DFT results

Crystal & Space group & Method & Calculated band gap [eV] & measured \\
\hline
KAg2AsO4 & I-42m & HSE06 & 1.75 & - \\
Zn$_{3}$In$_{2}$S$_{6}$ (zinc indium sulfide) & R3, rhombohedral & HSE06 & 2.60 & Zn3In2S6 (phase not stated): band gap = 2.76 eV (295 K, E perpendicular to c, photocapacitance) \\
TlGaSe$_{2}$ (thallium gallium selenide) & I4/mcm, tetragonal & HSE06 & 0.93 & TlGaSe2 (C2/c): band gap = 1.93 eV \\
Zr$_{3}$TiSn$_{4}$O$_{12}$ (zirconium titanium tin oxide) & Pm, monoclinic & HSE06 & 3.48 & - \\
Ga3 O6 Si1 & R$\bar{3}$, rhombohedral & r²SCAN & 0.00 & - \\
KTaF6 & P42/mcm & HSE06 & 8.63 & - \\
Mg$_{2}$Ga$_{2}$S$_{5}$ (magnesium gallium sulfide) & P$\bar{3}$m1, trigonal & r2SCAN+rVV10 & 1.81 & - \\
H1 O3 Sb1 & Fdd2, orthorhombic & HSE06 & 3.16 & - \\
Li$_{5}$Ba$_{3}$Cu$_{2}$ intermetallic & P4/mbm, tetragonal & r²SCAN & 0.00 & - \\
ordered Mg$_{0.25}$Zn$_{0.75}$O & Pmn2$_{1}$, orthorhombic & DD-r2SCANH with spin-orbit coupling & 4.40 & Mg0.25Zn0.75O (alloy, P63mc): band gap = 3.83 eV (film, optical absorption) \\
Sc3InO & Pm-3m & r²SCAN & 0.00 & - \\
calciotantite (CaTa$_{4}$O$_{11}$) & - & HSE06 & 5.18 & band gap = 4.5 eV (optical transmission) \\